We ran r²SCAN on SnSi3 in P3m1 (-1.6% biaxial strain in the (0001) plane) (remark: doubtful: the gap is so narrow that the bands may be crossed or inverted) and found that its calculated band gap is 0.10 eV.

We ran r²SCAN on cubic PbTiO3 in Pm-3m (remark: doubtful) and found that its mean electron effective mass is 0.71 electron masses.

When KLi2AsO4 in I-42m is calculated with HSE06, the calculated band gap is 6.14 eV.

When Pt3IrAl4 in R3 (+2% uniaxial strain along [0001]) is calculated with r²SCAN+rVV10, the volume is 14.4 Å³ per atom.

When SnO2 in P3221 is calculated with PBE+D3(BJ), the volume is 16.4 Å³ per atom. Measurements on SnO2 (P42/mnm) find a volume of 11.92 Å³/atom (diffraction).

We ran PBE+D3(BJ) on In4GaP2Sb3 in R3m (+2.4% uniaxial strain along [0001], other dimensions held) and found that its energy relative to the unstrained cell is 5.135 meV/atom and its uniaxial stress, positive in tension is 2.197 GPa.

When AgAuCu2Sn4 in P3m1 is calculated with PBE, the formation energy is -0.06 eV per atom.

When rock-salt SnAs in Fm-3m is calculated with PBE (remark: doubtful), the density of states within about 0.2 eV of the Fermi level is 0.346 states/eV per atom.

When ZnMnTe2 in Pmmm is calculated with PBE, the net magnetic moment is 0.00 μB per atom.

We ran PET-MAD-S 1.6 (machine-learned potential) on Ti2CO2 in I-4m2 (+3% uniaxial strain along [100], other dimensions held) and found that its energy relative to the unstrained cell is 7.375 meV/atom and its uniaxial stress, positive in tension is 5.903 GPa.

When Co3In2O2 in R-3m is calculated with r²SCAN, the net magnetic moment is 0.12 μB per atom.

When Cd4S3Se in C2/m (-1.5% biaxial strain in the (001) plane, other dimensions held) is calculated with PBE+D3, the density of states within about 0.2 eV of the Fermi level is 0.061 states/eV per atom.